First-principles data

With HSE, we obtain for GaBiSr2O6 (P21/c, No. 14) a net magnetic moment of 0.00 μB per atom. Calculations on Ir3SrGe3(001) (I4/mmm, No. 139) (slab: large) with the study of adsorption in BEEF-vdW (on RPBE's structures) yield a spread of the adsorption energy of H over BEEF-vdW's ensemble of 0.15 eV, a spread of the adsorption energy of CO over BEEF-vdW's ensemble of 0.22 eV and a spread of the adsorption energy of H less that of CO over BEEF-vdW's ensemble of 0.14 eV. With r2SCAN+U, we obtain for FeNi3CsO8(0001) (R-3m, No. 166) a surface energy of 0.28 J/m². With DFT-LDA, we obtain for Au2Pt3La(0001) (R3m, No. 160) a surface energy of 1.49 J/m². Calculations on Cu2NdSi2(104) (I4/mmm, No. 139) with r²SCAN yield a surface energy of 1.49 J/m². Calculations on Mg20Sb13 (P-1) with r2SCAN+rVV10 yield a bulk modulus of 37 GPa. Calculations on AlNaSi(0001) (P63/mmc, No. 194) (another cut) with r²SCAN (remark: may be polar) yield a surface energy of 0.68 J/m². Calculations on In4MgPbTe4I4 (P3m1, No. 156) with r2SCAN+rVV10 yield a density of 5.50 g/cm³, an energy above competing phases of 10 meV/atom and a cohesive energy of 2.90 eV/atom. With the study of doping limits (r2SCAN+rVV10, against HSE06's band edges), we obtain for 3R-gallium selenide a n-type doping limit below the conduction-band bottom of -0.07 eV and a p-type doping limit above the valence-band top of -0.84 eV. In the lab, SnO2 (P42/mnm) shows a shear modulus of 101.7 GPa and a Young's modulus of 263 GPa (298 K). With r2SCAN+rVV10, we obtain for tin dioxide (P21/c, No. 14) a shear modulus of 94 GPa and a Young's modulus of 244 GPa. With HSE, we obtain for Sr12AgTl11Br24Cl12 (Cm, No. 8) a calculated band gap of 4.62 eV. Experiment gives ZnBa2N2 (I4/mmm) a volume of 22.51 Å³/atom (diffraction). Calculations on ZnBa2N2 (I4/mmm, No. 139) with r²SCAN yield a volume of 22.5 Å³ per atom.